First-principles data

BaSrSnTiO$_6$ in F$\bar{4}$3m by DFT (PBEsol) => cell volume per atom 12.9 Å3/atom
Pb$_3$S$_2$Te in C2/c by DFT (r2SCAN) => cell volume per atom 29.4 Å3/atom
Zr$_4$Ti$_4$Cu$_3$Ag in I4mm by DFT (r2SCAN) => cell volume per atom 17.8 Å3/atom
samarium oxybromide (SmOBr) in P4/nmm by DFT (r2SCAN) => cell volume per atom 21.5 Å3/atom [experimental value: volume 20.50 Å³/atom (diffraction)]
Hf2Sn in I4/mcm by DFT (r2SCAN) => cell volume per atom 22.0 Å3/atom
Zn3In2Se6 in R3 by WC => cell volume per atom 25.4 Å3/atom
RuIr$_2$Co$_2$ in P$\bar{3}$m1 by DFT (PBEsol) => cell volume per atom 12.7 Å3/atom
Si3Ge5 in Amm2 by DFT (PBEsol) => cell volume per atom 23.1 Å3/atom
Hf$_6$CO$_2$ in P$\bar{3}$1m by DFT (PBEsol) => cell volume per atom 15.2 Å3/atom
FePt2 in I41/amd by MEAM (force field) => cell volume per atom 14.0 Å3/atom
Ta$_2$O$_3$ in R$\bar{3}$ by SevenNet-l3i5+D3(BJ) (machine-learned potential) => cell volume per atom 13.6 Å3/atom
BaAgSn in P4/nmm by DFT (PBEsol) => cell volume per atom 30.3 Å3/atom
Hf3InP in Cmcm by MACE-MPA-0 (machine-learned potential) => cell volume per atom 20.7 Å3/atom
AgAuPdSn in F$\bar{4}$3m by r2SCAN+rVV10 => cell volume per atom 17.4 Å3/atom
Co$_4$Cu$_3$NiP$_4$ in I$\bar{4}$2m by PET-OMat-S (machine-learned potential) => cell volume per atom 11.4 Å3/atom
ordered Hf$_{2.5}$Ti$_{1.5}$Ru in P1 by DFT (PBEsol) => cell volume per atom 18.0 Å3/atom
Ti10Zn8AlGa in I4/mmm by PET-OMat-S (machine-learned potential) => cell volume per atom 15.6 Å3/atom
La$_2$Cu$_3$ZnSn$_4$ in P$\bar{4}$m2 by DFT (PBEsol) => cell volume per atom 21.2 Å3/atom
Si4C3Ge in Pmn21 by DFT (PBEsol) => cell volume per atom 12.4 Å3/atom
BaAs3 in C2/m by B3PW91 => cell volume per atom 28.4 Å3/atom
Pd$_3$Ag$_4$ in Immm by EAM (force field) => cell volume per atom 15.9 Å3/atom
Mg$_{13}$Mn in C2/m by DFT (r2SCAN) (remark: not the ground state) => cell volume per atom 22.1 Å3/atom
SrCa$_2$Al in P4/mmm by DFT-LDA => cell volume per atom 32.7 Å3/atom
Y$_3$PbC in Pm$\bar{3}$m by DFT (r2SCAN) => cell volume per atom 23.6 Å3/atom